DFT-r2SCAN gives Co at the Pt position (Co(Pt)) in cubic YbPt₃ (No. 221) (1/24 substitution) (remark: doubtful: it includes the strain energy of another functional's geometry) a substitution energy of 1.12 eV. DFT-PBEsol predicts that the (10-11) surface of V2Ru (P-3m1) (10.7 Å film) has a surface energy of 3.33 J/m2. mBEEF predicts that a neutral S-site vacancy (V(S)) in hexagonal Zr₄C₂SbS (No. 187) (periodic cell with 32 atoms) has a density of states within about 0.4 eV of the Fermi level of 0.399 states/eV per atom. DFT-HSE06 gives cubic AmO₂ (americium dioxide) (No. 225) a largest spin moment on one atom of 4.930 μB. SCAN gives orthorhombic CuAg (No. 51) (remark: doubtful: it includes the strain energy of another functional's geometry) an energy of mixing from Ag and Cu in the P63/mmc structure of 107.5 meV/atom. BEEF-vdW gives tetragonal Ti₄AgZn (No. 123) (remark: doubtful: it includes the strain energy of another functional's geometry) a formation energy of -0.08 eV/atom. DFT-r2SCAN predicts that the monoclinic IrAsTe (0 0 1) surface (No. 14) (15.5-Å-thick slab) has an ionization potential of 5.03 eV. DFT-r2SCAN predicts that a two-dimensional (2D) nanosheet of CoTeMoO₆ has a lattice constant a of 5.027 Å, a lattice constant b of 5.260 Å and a height between the outermost atoms of 7.517 Å. DFT-PBEsol gives the trigonal Ga₃AlPAs₃ (11-20) surface (No. 156) (4.0-Å-thick slab) a surface energy of 0.58 J/m2. PBEsol+DMFT predicts that Tl at the Al position (Tl(Al)) in tetragonal SrRhAl₄Si₂ (No. 123) (1/16 substitution) has a largest lasting moment of a d shell in the paramagnet of 0.024 μB and a largest instantaneous moment of a d shell of 1.076 μB. mTASK gives orthorhombic NiAuSn₂ (No. 59) a calculated band gap of 0.00 eV. When PbO2 (Pbcn) is measured, the volume is 13.49 Å³/atom (diffraction). PBEsol+D3(BJ) predicts that scrutinyite (lead dioxide) has a volume of 13.4 Å³/atom. DFT-PBEsol predicts that Cl substituting for Se (site 1 of 2) in Li2BaSiSSe3 (Cm) (1 in 12) has a calculated gap between filled and empty levels of 0.347 eV. DFT-r2SCAN predicts that a neutral H interstitial (Hᵢ) in rhombohedral HfNbTi₃C₅ (No. 160) (periodic cell with 40 atoms) has a largest shift of a host atom of 0.073 Å. When YAuSi (P63mc) is measured, the volume is 20.03 Å³/atom (diffraction). PET-OMAD-S (machine-learned potential) predicts that orthorhombic YAuSi (No. 36) has a volume of 20.1 Å³/atom. DFT-r2SCAN predicts that Sn at the Al position (Sn(Al)) in cubic ScCu₄Al (No. 216) (1/4 substitution) has a lattice constant a of 6.926 Å, a mean distance from the doped site to its 16 nearest neighbours of 2.943 Å and a change in volume per atom of 1.445 %. OFR2 gives Ag at the Ge position (Ag(Ge)) in thortveitite-type indium germanate (1/6 substitution) a net spin moment of the cell of 1 μB and a largest spin moment on one atom of 0.431 μB. vdW-DF2 gives Ir2Ni5Ga (Fmmm) a density of states within about 0.2 eV of the Fermi level of 1.330 states/eV per atom. PET-OMAD-S (machine-learned potential) gives orthorhombic Rb₃Li₂I₅ (No. 71) a volume of 36.8 Å³/atom. DFT (LDA) predicts that cubic MgRh₂Si (No. 225) has a density of states within about 0.4 eV of the Fermi level of 0.383 states/eV per atom. r2SCAN+rVV10 gives the (110) surface of SrGeF6 (Fm-3m) (8.9 Å film) an ionization potential of 8.10 eV. PET-OMat-S (machine-learned potential) gives the (100) surface of Sc2Ni2Si (Immm) (3.9 Å film) a surface energy of 1.71 J/m2. MACE-MPA-0 (machine-learned potential) gives the (010) surface of TiAl (Pmma) (17.4 Å film) a surface energy of 1.47 J/m2. rVV10 gives a two-dimensional (2D) nanosheet of monoclinic Pd₂SeS₃ (No. 7) (number of layers: 3) an ionization potential of 5.05 eV. When YI3 (R-3) is measured, the formation enthalpy is -147.4 kcal/mol, or -1.598 eV/atom (298 K). rev-vdW-DF2 gives rhombohedral YI₃ (yttrium iodide) (No. 148) a formation energy of -1.76 eV/atom. WC predicts that the monoclinic Sr₂Pd₂Bi₃ (1 0 0) surface (No. 12) (15.9-Å-thick slab) (remark: doubtful: it includes the strain energy of another functional's geometry) has a surface energy of 0.56 J/m2. DFT-r2SCAN predicts that a neutral Mo-on-Pt antisite in Mo2RhPt (P4/mmm) (32-atom cell) has a density of states within about 0.4 eV of the Fermi level of 0.681 states/eV per atom. DFT-HSE06 predicts that TaMoIr4Co2 (Pm) has a density of states within about 0.4 eV of the Fermi level of 0.475 states/eV per atom and an energy of mixing from TaIr2Co and MoIr2Co in the Ama2 structure of -3.594 meV/atom. DFT-r2SCAN predicts that the tetragonal InAl₈ (0 0 1) surface (No. 139) (6.0-Å-thick slab) has a mean distance to the nearest neighbour of 2.835 Å, a distance between the film's outermost nuclei of 4.766 Å and a shortest distance between two atoms of 2.794 Å. DFT-HSE06 predicts that a neutral Sc-on-Ir antisite defect (Sc(Ir)) in Cu3Au-type ScIr₃ (periodic cell with 32 atoms) has a density of states within about 0.4 eV of the Fermi level of 0.692 states/eV per atom. PET-OMAD-S (machine-learned potential) gives cubic Cu₃CaYS₄ (No. 215) a volume of 21.5 Å³/atom. DFT-PBEsol predicts that Cr substituting for Ge in Cu2ZnGeTe4 (I-4) (1 in 4) has a net spin moment of the cell of 2.005 μB and a largest spin moment on one atom of 2.696 μB.